DFT results

## Pt2CoIrSi4 (No. 6)
DFT-PBE results
average distance from the Ir site to its 10 nearest neighbors: 2.658 Å

## beta-Sn3N4
DFT-r2SCAN results
remark: doubtful
direction-averaged hole mass mh (harmonic mean): 2.595 m_0

## AgCuCl2 (No. 156)
PET-OMat-S (machine-learned potential) results
remark: without LO-TO splitting
highest Γ-point phonon frequency: 245 cm^-1

## PdPtS2 (No. 164)
DFT-PBEsol results
unit cell dimension a: 3.621 Å
cell parameter along the c axis: 5.671 Å
crystal density: 9.427 g/cm3
nearest-neighbor distance averaged over all atoms: 2.496 Å

## Heusler Ni2MgIn
DFT-PBE results
crystal density: 7.176 g/cm3
nearest-neighbor distance averaged over all atoms: 2.681 Å
unit cell dimension a: 6.192 Å
average distance from the Mg site to its 8 nearest neighbors: 2.681 Å
experimental value: a = 6.167 Å (Cu2MnAl type)

## PbSe2O5 (P21/c), -1.5% uniaxial strain along [010], other dimensions held
DFT-r2SCAN results
direction-averaged hole mass mh (harmonic mean): 1.510 m_0
E(ε) − E(0): 1.192 meV/atom
uniaxial stress (tension positive): -1.195 GPa

## HfNb5N6 (No. 187), +2.4% strain along [11-20], no Poisson relaxation
DFT-PBEsol results
calculated Eg: 0.0 eV

## coesite (SiO2), +2.25% biaxial strain in (001), no Poisson relaxation
DFT-PBEsol results
E(ε) − E(0): 7.565 meV/atom
average of the two in-plane principal stresses (tension taken as positive): 5.047 GPa

## GePb7 (No. 215)
DFT (LDA) results
density of states N(E) averaged over approximately EF ± 0.2 eV: 0.279 states/eV per atom

## zinc-blende AlAs (No. 216), biaxial ε∥ = +0.5%, (001) plane
CHGNet 0.3.0 (machine-learned potential) results
average volume per atom: 24 A^3/atom
experimental value: unstrained AlAs (F-43m): volume 22.67 Å³/atom (diffraction)

## Cd4SSeTe2 (No. 156)
DFT-PBE results
average volume per atom: 32 A^3/atom

## BaSnO2 (P4mm)
DFT (LDA) results
remark: doubtful
direction-averaged hole mass mh (harmonic mean): 1.016 m_0